Formula & Symmetry & System & experiment & Method & Remark & Result \\
\hline
Sr$_2$Ir$_4$InGe$_3$ & P$\bar{4}$m2 & neutral Ir vacancy (V$_\text{Ir}$) (site 2 of 3), supercell size: 30 atoms & - & GGA-PBEsol & - & density of electronic states g(E) within roughly 0.4 eV on either side of the Fermi level 0.473 states/eV per atom \\
YAuCuSi$_2$ & - & (100) surface slab, ~10 Å thick, outermost Au replaced by Pd & - & HSE06 hybrid DFT & - & vacuum work function 4.33 eV \\
keithconnite (Pd$_{20}$Te$_7$) & - & Cu atom occupying a Pd lattice site (Cu$_\text{Pd}$) (site 3 of 4), substitution level 1/20 & - & HSE06 hybrid DFT & - & ΔE$_{sub}$ 0.54 eV \\
Ba$_2$LaRhO$_6$ & Fm$\bar{3}$m & Cl atom occupying an O lattice site (Cl$_\text{O}$), substitution level 1/18 & - & r2SCAN meta-GGA & doubtful: two programs disagree under PBEsol & density of electronic states g(E) within roughly 0.4 eV on either side of the Fermi level 0.275 states/eV per atom; degree of spin polarisation around E$_F$ -83.55 %; net magnetic moment of the simulation cell (spin only) 5 μB \\
CoAu$_2$Zn$_5$ & I4/mmm & (100) surface, film thickness 3.9 Å & - & r2SCAN meta-GGA & - & vacuum work function 4.47 eV \\
Zr$_5$P$_2$S$_4$ & R$\bar{3}$m & neutral S vacancy (V$_\text{S}$) (6-fold site), 33 atoms per supercell, pure elements as reference & - & r2SCAN+D3(BJ) & - & formation enthalpy 5.05 eV \\
CaSb$_2$F$_{12}$ & - & neutral F vacancy (V$_\text{F}$) (site 1 of 6) in a sheet, supercell size: 30 atoms & - & GGA-PBEsol & doubtful & VBM depth below vacuum 7.85 eV \\
Co$_2$Ni$_2$InSb & P$\bar{6}$m2 & neutral In vacancy (V$_\text{In}$), supercell size: 36 atoms & - & r2SCAN meta-GGA & not the ground state; doubtful & net magnetic moment of the simulation cell (spin only) 19.85 μB \\
Hf$_4$CoBi$_2$ & I4/mcm & - & - & PET-OMat-S (machine-learned potential) & - & lowest zone-center optical phonon frequency (negative if imaginary) 49.90 cm-1 \\
barium thioaluminate (BaAl$_2$S$_4$) & P4/nbm & (100) surface, film thickness 7.7 Å & - & r2SCAN meta-GGA & - & VBM depth below vacuum 6.54 eV \\
Ag2ZnGeTe4 & I-42m & Bi substituting for Te, 1 in 16 & - & DFT-LDA & doubtful: it includes the strain energy of another functional's geometry & ΔE$_{sub}$ 0.89 eV \\
ordered BaSe$_{0.8}$Te$_{0.2}$ & Immm & - & - & MACE-MPA-0 (machine-learned potential) & - & formation enthalpy -1.99 eV/atom \\
V$_3$Rh$_5$ & Amm2 & neutral vanadium vacancy (Vac$_\text{V}$) (site 1 of 3), rhodium-rich, 32 atoms/cell & - & HSE06 hybrid DFT & doubtful: it includes the strain energy of another functional's geometry & formation enthalpy -0.89 eV \\
TaVN & P3m1 & neutral N vacancy (Vac$_\text{N}$), supercell size: 27 atoms & - & PBEsol+DMFT & - & largest long-lived d-shell local moment in the paramagnetic state 0.267 μB; maximum instantaneous local moment of a d shell 1.840 μB \\
HfTi4C2N3 & R3m & neutral Ti vacancy (site 4 of 4), 40-atom cell, from the pure elements & - & PET-OMat-S (machine-learned potential) & - & formation enthalpy 5.93 eV \\
zirconium pyrophosphate (ZrP$_2$O$_7$) & Pnnm & - & ZrP2O7 (Pbca): volume 14.01 Å³/atom (diffraction) & GGA-PBEsol & - & average volume per atom 15.7 Å³/atom \\
LaAg$_2$Sn$_2$ & I4/mmm & - & - & HSE06 hybrid DFT & - & density of electronic states g(E) within roughly 0.2 eV on either side of the Fermi level 0.217 states/eV per atom \\
hafnium trisulfide (HfS$_3$) & P2$_1$/m & Co atom occupying a S lattice site (Co$_\text{S}$) (site 1 of 3), substitution level 1/24 & - & r2SCAN+rVV10 & - & net magnetic moment of the simulation cell (spin only) 1 μB; highest spin moment of any atom 1.487 μB \\
Cd$_2$HgSe$_3$ & I$\bar{4}$m2 & As atom occupying a Se lattice site (As$_\text{Se}$) (next to 4 Cd), substitution level 1/15 & - & r2SCAN meta-GGA & - & ΔE$_{sub}$ 2.17 eV \\
Co$_2$AuSe$_4$ & I4$_1$/amd & - & - & r2SCAN meta-GGA & - & lattice constant a 7.206 Å; c 10.19 Å \\
full-Heusler MnFe$_2$Si & - & Li atom occupying a Si lattice site (Li$_\text{Si}$), substitution level 1/8 & - & vdW-DF2 & doubtful: it includes the strain energy of another functional's geometry & ΔE$_{sub}$ 1.11 eV \\
Rh$_4$InSe$_8$ & F$\bar{4}$3m & - & - & MACE-MPA-0 (machine-learned potential) & - & formation enthalpy -0.44 eV/atom \\
La$_2$Au$_4$AgGe$_3$ & P$\bar{4}$m2 & neutral Au vacancy (V$_\text{Au}$) (site 3 of 3), 30 atoms per supercell, pure elements as reference & - & HSE06 hybrid DFT & doubtful: it includes the strain energy of another functional's geometry & formation enthalpy 0.30 eV \\
ordered GaSe$_{0.25}$S$_{0.75}$ & C2/m & two-dimensional structure, 2-layer & - & rVV10 & - & CBM effective mass 0.17 mₑ \\
pilsenite (Bi4Te3) & R-3m & Mg substituting for Bi (3-fold site), 1 in 16 & - & HSE06 hybrid DFT & - & calculated E$_{gap}$ (HOMO-LUMO) 0.000 eV \\
MgMn$_2$F$_6$ & R$\bar{3}$ & - & - & PBEsol+SOC & - & highest spin moment of any atom 4.553 μB; magnitude of the largest atomic orbital magnetic moment 0.000 μB \\
mitrofanovite Pt3Te4 & R-3m & Co substituting for Pt (next to 3 Pt and 3 Te), 1 in 12 & - & r2SCAN meta-GGA & - & lattice constant a 3.998 Å; c 36.77 Å; ⟨d⟩ from the doped site to its 6 NNs 2.564 Å; change in average atomic volume -1.004 % \\
Ti$_4$NO & I4$_1$md & (110) surface, film thickness 12.3 Å & - & GGA-PBEsol & doubtful: the cells may differ in a second way, such as a distortion that only some of them made, so their differences needn't come from the stated change & vacuum work function 3.46 eV \\
K$_2$NiPbN$_6$O$_{12}$ & Fm$\bar{3}$ & Se atom occupying a N lattice site (Se$_\text{N}$), substitution level 1/12 & - & r2SCAN+rVV10 & - & net magnetic moment of the simulation cell (spin only) 3 μB; highest spin moment of any atom 1.510 μB \\
MgBeZn2O4 & I-42m & (100) surface, 8.8 Å film & - & HSE06 hybrid DFT & - & VBM depth below vacuum 7.08 eV \\
cubic barium disilicide & - & - & BaSi2 (Pnma): band gap 1.3 eV & sX-LDA & doubtful: the gap is so narrow that the bands may be crossed or inverted & calculated E$_g$ 0.09 eV \\
Sc$_4$CoPd$_2$Zn & R$\bar{3}$m & neutral Sc vacancy (V$_\text{Sc}$) (next to 3 Co, 4 Pd, 6 Sc and 1 Zn), 32 atoms per supercell, pure elements as reference & - & HSE06 hybrid DFT & doubtful: it includes the strain energy of another functional's geometry & formation enthalpy 1.36 eV \\